DFT results

compound & space group & system & method & average volume per atom [A^3/atom] & observed \\
\hline
hexagonal TaVSe$_4$ & P-6m2 & ISPIN = 1 & PBE+D3(BJ) & 20.2 & - \\
hexagonal MoHfN$_2$ & P-6m2 & -2% [1-100] uniaxial strain & DFT-PBE & 10.9 & - \\
hexagonal zirconium monosulfide & P6$_3$/mmc & - & DFT-PBEsol & 17.1 & ZrS (P4/nmm): volume 19.88 Å³/atom (diffraction) \\
rhombohedral OsNbLi$_2$S$_6$ & R-3 & at 6 GPa & SevenNet-l3i5 (machine-learned potential) & 16.5 & - \\
rhombohedral NiRuGe$_4$ & R-3m & - & DFT-r2SCAN & 16.0 & - \\
cubic strontium zirconate & Pm-3m & - & rigid-ion Morse (force field) & 14.4 & SrZrO3 (Pnma): volume 13.79 Å³/atom (diffraction) \\
monoclinic Sn$_2$AuCu$_3$Ag$_2$ & Pm & -0.5% (001) biaxial strain & DFT (LDA) & 15.6 & - \\
orthorhombic VTaO$_5$ & Cmmm & - & DFT-r2SCAN & 17.1 & VTaO5 (Pnma): volume 16.19 Å³/atom (diffraction) \\
orthorhombic V$_3$TiO$_8$ & Cmmm & - & SevenNet-0 (machine-learned potential) & 10.5 & - \\
Ti2TaW3 & P3m1 & - & DFT-r2SCAN & 16.4 & - \\
hexagonal Bi$_2$Au$_3$K$_3$ & P-6m2 & - & DFT-PBEsol & 28.9 & - \\
MgZnGe2O6 & R3 & at 6 GPa & DFT-PBEsol & 9.6 & - \\
GaAlN2 & P4/mmm & - & SCAN & 8.9 & - \\
tetragonal Hf$_2$LaKO$_6$ & P4/mmm & - & DFT-PBEsol & 13.6 & - \\
monoclinic ordered Ge$_{0.625}$Si$_{0.375}$ & Cm & -3% [010] uniaxial strain & GFN1-xTB (tight binding) & 23.1 & - \\
orthorhombic AlInCdO$_4$ & Imma & +1.2% (001) biaxial strain & DFT-PBE & 12.7 & - \\
orthorhombic ordered Ge$_{0.75}$Si$_{0.25}$O$_2$ & Immm & -3.6% [100] uniaxial strain & PET-OMat-S+D3(BJ) (machine-learned potential) & 9.1 & - \\
tetragonal ordered Cd$_{0.5}$Hg$_{0.5}$Se & P-4m2 & - & Stillinger-Weber (force field) & 27.9 & - \\
orthorhombic Al$_2$NiCo & Cmcm & -1% (001) biaxial strain & EAM (force field) & 13.0 & - \\
rock-salt lead telluride & Fm-3m & +0.75% [111] uniaxial strain & GFN1-xTB (tight binding) & 30.2 & unstrained PbTe (Fm-3m): volume 33.61 Å³/atom (298 K, diffraction) \\
SiC7 & P-43m & +0.8% biaxial strain in the (001) plane & PET-OMat-S (machine-learned potential) & 7.0 & - \\
tetragonal ordered InSb$_{0.6}$As$_{0.4}$ & I-4m2 & - & DFT-PBE & 33.7 & - \\
hexagonal SnTi$_3$ & - & - & DFT-PBEsol & 17.3 & - \\
GeBiSbTe4 & C2/m & +1% (010) biaxial strain & DFT-PBEsol & 29.9 & - \\
monoclinic ordered Ge$_{1.5}$Si$_{1.5}$N$_4$ & Cc & -1% (100) biaxial strain & PET-OMAD-S (machine-learned potential) & 11.3 & - \\
monoclinic In$_6$P$_5$Sb & Cm & -1% [100] uniaxial strain & GFN1-xTB (tight binding) & 27.6 & - \\
orthorhombic ordered In$_{0.25}$Ga$_{0.75}$P$_{0.25}$As$_{0.75}$ & Pmm2 & - & PET-OMAD-S+D3(BJ) (machine-learned potential) & 22.6 & - \\
rhombohedral MgPbS$_2$ & R3m & - & optB88-vdW & 28.8 & - \\
K2NiF4-type distrontium ruthenate & - & -3% (001) biaxial strain & CHGNet 0.3.0 (machine-learned potential) & 13.6 & unstrained Sr2RuO4 (I4/mmm): volume 13.60 Å³/atom (diffraction) \\
tetragonal AlCo$_2$Ti & P4/mmm & - & PW91 & 12.4 & - \\
orthorhombic VTa$_3$S$_{10}$ & Amm2 & - & PBE+U & 28.2 & - \\
WC-type niobium nitride & - & -0.5% [0001] uniaxial strain & DFT (LDA) & 10.4 & unstrained NbN (P-6m2): volume 10.44 Å³/atom (diffraction) \\